{"compound": "CsScTe2", "space_group": "P63/mmc", "method": "HSE", "V/N [A^3/atom]": 36.0}
{"compound": "ReTe2Cl12", "space_group": "P-1, #2", "method": "rev-vdW-DF2", "V/N [A^3/atom]": 26.7, "experimental value": "ReTe2Cl12 (R-3): volume 28.20 Å³/atom (diffraction)"}
{"compound": "hcp Ni", "space_group": "P6_3/mmc, #194", "system": "uniaxially strained by +1.5% along [0001]", "method": "GGA-PBEsol", "V/N [A^3/atom]": 10.5, "experimental value": "unstrained Ni (Fm-3m): volume 10.94 Å³/atom (293 K, diffraction)"}
{"compound": "Sc6ZnTe2", "space_group": "P-62m, #189", "method": "r²SCAN", "V/N [A^3/atom]": 22.4}
{"compound": "MgCu5S5Se", "space_group": "P3m1", "system": "+0.75% biaxial strain in the (0001) plane", "method": "r²SCAN", "V/N [A^3/atom]": 18.6}
{"compound": "Hf2Ti2Al3", "space_group": "P6/mmm", "system": "-1.5% uniaxial strain along [1-100]", "method": "SCAN+rVV10", "V/N [A^3/atom]": 17.1}
{"compound": "In5PAs4", "space_group": "Imm2, #44", "method": "r²SCAN", "V/N [A^3/atom]": 27.9}
{"compound": "Cd3HgTe4", "space_group": "Pmm2, #25", "method": "Stillinger-Weber (force field)", "V/N [A^3/atom]": 33.9}
{"compound": "In4NSb3", "space_group": "P3m1, #156", "method": "HSE", "V/N [A^3/atom]": 29.8}
{"compound": "NiSi2P3", "space_group": "Cm, #8", "method": "PET-OMat-S (machine-learned potential)", "V/N [A^3/atom]": 17.5}
{"compound": "Cs2ScAlF4Cl4", "space_group": "I4/mmm, #139", "method": "HSE", "V/N [A^3/atom]": 22.6}
{"compound": "C6Cl4O2", "space_group": "P21/c", "method": "r2SCAN+D3(BJ)", "V/N [A^3/atom]": 16.6, "experimental value": "volume 17.01 Å³/atom (100 K, diffraction)"}